DFT results

At the r2SCAN+rVV10 level, TlCu2Br3 (Cmc21) shows a calculated VBM–CBM gap of 1.6 eV. According to DFT (PBE), KAlSiS₄ (No. 82) has a calculated VBM–CBM gap of 3.7 eV. At the r2SCAN meta-GGA level, NbPd₂ (No. 71) shows a calculated VBM–CBM gap of 0.0 eV. At the GW (G0W0 from HSE06) level, Rb2O2 (P42/mnm) (start: HSE06) shows a calculated VBM–CBM gap of 4.1 eV. Measurements on SrO (Fm-3m) find a band gap of 5.7 eV. At the evGW0 level, rock-salt SrO (Fm-3m) shows a calculated VBM–CBM gap of 5.7 eV. At the HSE06 hybrid DFT level, Tl₂CdTe₄ (No. 82) shows a calculated VBM–CBM gap of 0.7 eV. According to HSE06 hybrid DFT, TlAgTe (No. 166) has a calculated VBM–CBM gap of 0.8 eV. At the DD-r2SCANH with spin-orbit coupling level, ZnHfTeO₆ (No. 149) shows a calculated VBM–CBM gap of 5.8 eV. According to DD-r2SCANH, LiSiBO4 (P1) has a calculated VBM–CBM gap of 10.9 eV. According to DD-r2SCANH, LiAlF₄ (No. 14) has a calculated VBM–CBM gap of 14.5 eV. When SrZn2Sb2 (P-3m1) is measured, the band gap is 0.27 eV (polycrystal, thermal gap from the Seebeck maximum). At the r2SCAN meta-GGA level, SrZn₂Sb₂ (No. 164) shows a calculated VBM–CBM gap of 0.0 eV. At the HSE06 hybrid DFT level, PbPtTe (No. 29) shows a calculated VBM–CBM gap of 0.0 eV.